First-principles data

| formula | symmetry | case | functional | remark | result | lab value |
|---|---|---|---|---|---|---|
| Hg4SeTe3 | P-4m2 | - | MACE-MPA-0 (machine-learned potential) | without LO-TO splitting | ω<sub>max</sub>(Γ) 142 1/cm | - |
| W<sub>6</sub>Cr<sub>7</sub> | R-3m | (0001) biaxial strain, ε = -0.75% | DFT (PBE) | doubtful: the average over energy may be far from the value at the Fermi level itself, and can even change the other way | N(E) within ~0.4 eV of E<sub>F</sub> 1.054 states/eV per atom | - |
| CaHfAl<sub>5</sub>Sb<sub>5</sub> | Cm | (010) biaxial strain, ε = +0.5% | DFT (PBE) | - | N(E) within ~0.4 eV of E<sub>F</sub> 0.423 states/eV per atom | - |
| WMoS4 | P-6m2 | -2% biaxial strain in the (0001) plane | HSE06@PBE | - | theoretical E<sub>g</sub>^dir 2.519 eV | unstrained WMoS4 (alloy, P63/mmc): smallest direct gap = 1.92 eV (80 K, reflectance) |